Task: estimate the r2SCAN+SOC result for W5NbRh2 [#115].
Answer: density of states within about 0.2 eV of the Fermi level 1.083 states/eV per atom

Q: What does DFT (LDA) give for PtNiCuAl3 [P4mm]?
A: The density of states within about 0.2 eV of the Fermi level is 0.306 states/eV per atom.

Q: What does DFT (r2SCAN) give for Ag5Sn [#189] ((0001) biaxial strain, ε = +1%)?
A: The density of states within about 0.2 eV of the Fermi level is 0.317 states/eV per atom and the mean in-plane stress, positive in tension is 1.524 GPa.

Q: What does DFT (r2SCAN) give for V2Al [#63]?
A: The density of states within about 0.2 eV of the Fermi level is 0.826 states/eV per atom, the Drude plasma energy (mean over directions) is 2.937 eV and the resistivity times mean free path, ρλ (mean over directions) is 13.73 10⁻¹⁶ Ω m².

Task: estimate the PBEsol+D3 result for AgCu2SbTe4 [#121] ((110) biaxial strain, ε = -0.75%).
Answer: density of states within about 0.2 eV of the Fermi level 0.270 states/eV per atom

Q: What does DFT (PBEsol) give for Zr2Ir3Al2 [#166] (in the unit cell of Zr2Ir3In2)?
A: The density of states within about 0.2 eV of the Fermi level is 0.345 states/eV per atom.

Task: estimate the DFT (LDA) result for TiAu2 [I4/mmm] (+2.4% biaxial strain in the (100) plane).
Answer: density of states within about 0.2 eV of the Fermi level 0.715 states/eV per atom, mean Fermi velocity 2.145 10⁵ m/s, spin polarisation near the Fermi level 15.26 % and largest spin moment on one atom 0.283 μB

Q: What does rev-vdW-DF2+SOC give for Ba2ScRuO6 [#225] (remark: not the ground state)?
A: The density of states within about 0.2 eV of the Fermi level is 0.298 states/eV per atom, the largest spin moment on one atom is 1.667 μB and the largest orbital moment on one atom, in size is 0.033 μB.
Experimentally, Ba2ScRuO6 (Fm-3m) has an ordered moment of 2.04 μB (for Ru, 3 K, neutron powder diffraction).

Q: What does mBEEF give for Cu2VS4 [#111] ((001) biaxial strain, ε = +0.8%)?
A: The density of states within about 0.2 eV of the Fermi level is 0.801 states/eV per atom.

Q: What does hybrid DFT (HSE06) give for LaZrGe [#129]?
A: The density of states within about 0.2 eV of the Fermi level is 0.894 states/eV per atom.

Q: What does DFT (r2SCAN) give for TiVNb2N2 [Imm2] (on the lattice of TiVMo2N2)?
A: The density of states within about 0.2 eV of the Fermi level is 0.681 states/eV per atom, the Drude plasma energy (mean over directions) is 3.938 eV and the resistivity times mean free path, ρλ (mean over directions) is 11.43 10⁻¹⁶ Ω m².

Q: What does AM05 give for Sr2AuAl [#160]?
A: The density of states within about 0.2 eV of the Fermi level is 0.855 states/eV per atom and the mean Fermi velocity is 3.534 10⁵ m/s.

Q: What does GAM give for NaPrSe2 [#166]?
A: The density of states within about 0.2 eV of the Fermi level is 1.591 states/eV per atom, the mean Fermi velocity is 0.520 10⁵ m/s, the spin polarisation near the Fermi level is 100 % and the largest spin moment on one atom is 2.179 μB.

Q: What does hybrid DFT (HSE06) give for InGa2PSb2 [P3m1] (at 2 GPa)?
A: The density of states within about 0.2 eV of the Fermi level is 0.045 states/eV per atom.

Task: estimate the SCAN result for Ag4In [#12].
Answer: density of states within about 0.2 eV of the Fermi level 0.273 states/eV per atom

Q: What does DFT (PBEsol) give for ordered Hf0.5Zr0.5Cu [#99]?
A: The density of states within about 0.2 eV of the Fermi level is 0.559 states/eV per atom and the mean Fermi velocity is 4.961 10⁵ m/s.

Task: estimate the hybrid DFT (HSE06) result for TiW [I4/mmm].
Answer: density of states within about 0.2 eV of the Fermi level 1.014 states/eV per atom

Task: estimate the WC result for BaCuPF [#129] (in the unit cell of BaMnPF).
Answer: density of states within about 0.2 eV of the Fermi level 0.472 states/eV per atom

Q: What does DFT (r2SCAN) give for Cu3In4 [#65]?
A: The density of states within about 0.2 eV of the Fermi level is 0.303 states/eV per atom.

Q: What does PBEsol+SOC give for Ti2PtAl3 [R-3m]?
A: The density of states within about 0.2 eV of the Fermi level is 0.951 states/eV per atom.

Q: What does LAK give for Y2B [#166]?
A: The density of states within about 0.2 eV of the Fermi level is 1.326 states/eV per atom and the mean Fermi velocity is 1.881 10⁵ m/s.

Q: What does DFT (r2SCAN) give for Y2Ga3Al3 [Pmmm]?
A: The density of states within about 0.2 eV of the Fermi level is 0.364 states/eV per atom.

Q: What does AM05 give for YTi2Ga4 [#139] (remark: doubtful: the average over energy may be far from the value at the Fermi level itself, and can even change the other way)?
A: The density of states within about 0.2 eV of the Fermi level is 0.806 states/eV per atom.

Task: estimate the DFT (PBEsol) result for Fe3PtCo2 [#65].
Answer: density of states within about 0.2 eV of the Fermi level 1.119 states/eV per atom, spin polarisation near the Fermi level -41.58 % and largest spin moment on one atom 2.607 μB